Computed values

At the r2SCAN+rVV10 level, a (001)-oriented surface of Sc6Pt5 in Immm shows a work function Φ of 3.17 eV. According to DFT-r2SCAN, a (102)-oriented surface of YMoC2 in Pnma has a work function Φ of 3.26 eV. At the DFT-r2SCAN level, a (331)-oriented surface of Ir2MnGa in Fm-3m shows a work function Φ of 4.90 eV. At the DFT-r2SCAN level, a (112)-oriented surface of CeCu2Ge2 in I4/mmm shows a work function Φ of 4.08 eV. According to DFT-r2SCAN, the (112) surface of Pt5ZnSi in P4/mmm has a work function Φ of 5.27 eV. At the r2SCAN+rVV10 level, the (112) surface of SrAg2Bi2 in P4/nmm shows a work function Φ of 4.08 eV. According to r2SCAN+rVV10, a (331)-oriented surface of PdIn2 in Fm-3m has a work function Φ of 4.34 eV. According to DFT-r2SCAN, a (11-22)-oriented surface of strontium digallide in P6/mmm has a work function Φ of 3.42 eV. At the DFT-r2SCAN level, a (107)-oriented surface of La4SiO2 in I4/mmm shows a work function Φ of 2.80 eV. At the DFT-r2SCAN level, a (20-1)-oriented surface of ReGe2 in C2/m shows a work function Φ of 4.57 eV. At the DFT-r2SCAN level, the (211) surface of Pr3Sn in Pm-3m shows a work function Φ of 2.97 eV. According to DFT-PBEsol, a (112)-oriented surface of Sc2Ni2Si in Immm (no spin) has a work function Φ of 3.88 eV. According to DFT-r2SCAN, the (311) surface of Mg2AgAl in Cmcm has a work function Φ of 3.96 eV. According to DFT-r2SCAN, a (011)-oriented surface of Ca3Ni2Ga9 in Immm (no spin) has a work function Φ of 4.05 eV. At the DFT-r2SCAN level, a (0001)-oriented surface of SrLaAl in P63/mmc shows a work function Φ of 2.31 eV. At the DFT-r2SCAN level, a (20-21)-oriented surface of hexagonal iron germanide shows a work function Φ of 4.52 eV. At the DFT-PBEsol level, the (001) surface of Ta3Pd2 in I4/mmm shows a work function Φ of 4.60 eV. According to DFT-r2SCAN, the (01-12) surface of MoB3 in R-3m has a work function Φ of 5.37 eV. According to DFT-r2SCAN, a (010)-oriented surface of Os2Zn2B in Cmcm has a work function Φ of 3.85 eV. At the DFT-r2SCAN level, the (101) surface of La5AgTe4 in C2/m shows a work function Φ of 2.94 eV. According to DFT-r2SCAN, a (10-10)-oriented surface of MAX-phase niobium germanium carbide has a work function Φ of 4.05 eV. At the DFT-r2SCAN level, a (130)-oriented surface of Hf4BeN2 in Cmcm shows a work function Φ of 3.74 eV. At the DFT-r2SCAN level, a (023)-oriented surface of Sc4AsS2 in Cmcm shows a work function Φ of 3.29 eV. According to r2SCAN+rVV10, a (211)-oriented surface of A15 niobium has a work function Φ of 4.02 eV. In the lab, Nb (Im-3m) shows a work function of 4.45 eV ((211) face).